DFT results

formula & space group & theory & result & experiment \\
\hline
tetragonal trilithium vanadate & I$\bar{4}$2m, No. 121 & HSE06 hybrid DFT & calculated smallest direct gap 5.938 eV & Li3VO4 (Pmn21): optical gap = 3.87 eV (single crystal, UV-visible transmission edge) \\
orthorhombic Fe$_5$Ga & Cmmm, No. 65 & PBEsol+DMFT & largest lasting moment of a d shell in the paramagnet 2.119 μB; largest instantaneous moment of a d shell 2.489 μB & - \\